Computed values

- HfNb$_2$Au$_9$ (space group P$\bar{3}$m1): TM (remark: doubtful: it includes the strain energy of another functional's geometry) formation energy per atom 0.11 eV atom⁻¹
- RbKAuAs (space group Ama2), at 3 GPa: DFT-PBEsol (remark: doubtful) average ε$_∞$ 8.298, polarization-averaged long-wavelength refractive index 2.881
- Ge$_4$S$_5$Te$_3$ (space group P3m1): DFT (LDA) calculated band gap E$_g$ 0.00 eV
- TiPtSSe$_3$ (space group P3m1): r2SCAN+rVV10+SOC DOS within ~0.2 eV of E$_F$ 0.164 states/eV per atom
- NaAgGa$_2$O$_4$ (space group R$\bar{3}$m), 1 + 1 superlattice: DFT-PBEsol formation energy per atom -1.47 eV atom⁻¹
- CaBiO$_2$I (space group I4mm): DFT-HSE06 calculated E$_g$ (direct) 3.146 eV
- RbCu$_3$SSe (space group P3m1): MACE-MPA-0 (machine-learned potential) (remark: without LO-TO splitting) ω$_{max}$(Γ) 392 cm-1
- Mn$_5$Al$_2$ (space group C2/m), at 6 GPa: SCAN+rVV10 DOS within ~0.2 eV of E$_F$ 0.805 states/eV per atom
- InAlB$_2$P$_4$ (space group Pmm2), at 10 GPa: DFT (LDA) (remark: without LO-TO splitting) ω$_{max}$(Γ) 701 cm-1
- Cu$_2$InGaTe$_2$Se$_2$ (space group Fmm2): AM05 calculated band gap E$_g$ 0.00 eV
- Ca$_2$Sn$_2$SiP (space group P4mm): DFT-PBEsol formation energy per atom -0.47 eV atom⁻¹
- KTlIn$_2$F$_4$ (space group Pm): MS0 m$_h$* (harmonic average over directions) 0.240 m0
- B1 indium mononitride, -1.6% biaxial strain in the (110) plane: PET-OMAD-S (machine-learned potential) volume per atom 12.3 Å3/atom [observed: unstrained InN (P63mc): volume = 15.39 Å³/atom (diffraction)]
- CsCuAlF$_6$ (space group C2), on the lattice of CsAgAlF6: DFT-r2SCAN total magnetic moment per atom 0.11 Bohr magnetons per atom
- Ga5As4Bi (space group Imm2): PBEsol0 calculated E$_g$ (direct) 0.619 eV
- aluminum orthoarsenate (space group Cmcm): LAK electron band mass 0.41 m0